DFT results

compound  space group  system  method  calculated smallest direct gap [eV]  experiment
BiSbTe3  P21/m  -  optB88-vdW  0.211  -
Pb2LaTaO6  Pmm2  -  HSE06  3.042  -
GaP  -  -  PBEsol+D3(BJ)  1.748  smallest direct gap = 2.9 eV (sphalerite)
TiS2  -  2D form, cell parameters taken from TiSe2  HSE06  1.347  -
Si  -  -  GW (G0W0 from PBE)  3.214  smallest direct gap = 3.5 eV (single crystal, approximate)
ordered Hf0.5Ti0.5O2  P-4m2  -  HSE06  4.090  -
Ca2SnGeF8  P4mm  -  GW (G0W0 from PBEsol)  5.842  -
Ga5P3As2  R3m  -  HSEsol  1.659  GaP0.6As0.4 (alloy, F-43m): smallest direct gap = 2.16 eV (polycrystal, 1e+17 carriers per cm³, 300 K, electroreflectance)
θ-Al2O3  -  -  HSE06@PBE  6.763  Al2O3 (R-3c): band gap = 8.8 eV
2H-CrSe2  -  (0001)-plane biaxial strain: +2%, cell clamped out of plane  GW (G0W0 from PBE)  0.957  CrSe2 (1H (trigonal prismatic) monolayer, P63/mmc): band gap = 0.75 eV (monolayer, film, nanostructure, scanning tunneling spectroscopy)
BaSe3  P-421m  +3% uniaxial deformation along [100], cell otherwise fixed  HSE06  1.764  unstrained BaSe3 (P-421m): smallest direct gap = 1.7 eV (powder, optical absorption edge)
ordered Cd0.5Hg0.5S0.5Se0.5  R3m  -  HSE06  0.795  -